{"formula": "MnP-type nickel monosilicide", "case": "(001) surface, 8.3 Å thick film", "xc": "HSEsol", "theoretical band-gap energy [eV]": 0.0, "observed": "bulk NiSi (Pnma): band gap 0 eV (a metal, no gap)"}
{"formula": "Sn2PdPt3La2", "sg": "P3m1", "case": "(11-20) surface, 9.2 Å thick film", "xc": "HSE06 hybrid DFT", "theoretical band-gap energy [eV]": 0.0}
{"formula": "CaPS3", "sg": "C2/m", "xc": "HSE06+D3(BJ)", "theoretical band-gap energy [eV]": 3.6}
{"formula": "AgRhSr4", "case": "(010) slab, thickness: approx. 14 Å, indexing: ordered cell, substitution: Ba for outermost Sr", "xc": "DFT (PBEsol)", "theoretical band-gap energy [eV]": 0.0}
{"formula": "MgCaSrAsSb", "sg": "Cmc2_1", "case": "(100) surface, 9.0 Å thick film", "xc": "vdW-DF3-opt2", "theoretical band-gap energy [eV]": 0.5}
{"formula": "CaCu4P2", "sg": "P42/mnm", "case": "(001) surface, 7.5 Å film", "xc": "DFT (PBEsol)", "theoretical band-gap energy [eV]": 0.0}
{"formula": "Mg2CaP2O8", "sg": "P-3", "case": "(10-11) surface, 11.5 Å thick film", "xc": "HSE06 hybrid DFT", "theoretical band-gap energy [eV]": 6.1}
{"formula": "Au4HfSc", "case": "(010) slab, ~9 Å thick ({100} of the parent tetragonal lattice)", "xc": "DFT (PBEsol)", "theoretical band-gap energy [eV]": 0.0}
{"formula": "Cs2BaI4", "sg": "C2/m", "case": "(010) surface, 12.7 Å film", "xc": "r²SCAN+D4", "theoretical band-gap energy [eV]": 3.6}
{"formula": "AgLuTe2", "sg": "P-3m1", "case": "(10-10) surface, 11.1 Å thick film", "xc": "r²SCAN+SOC", "theoretical band-gap energy [eV]": 1.0}